DFT results

monoclinic TlDyP2Se6 in P21 by HSE06 hybrid DFT (remark: 4f levels left out) -> theoretical energy gap 2.06 eV [experimental value: band gap = 2.03 eV (powder, diffuse reflectance)]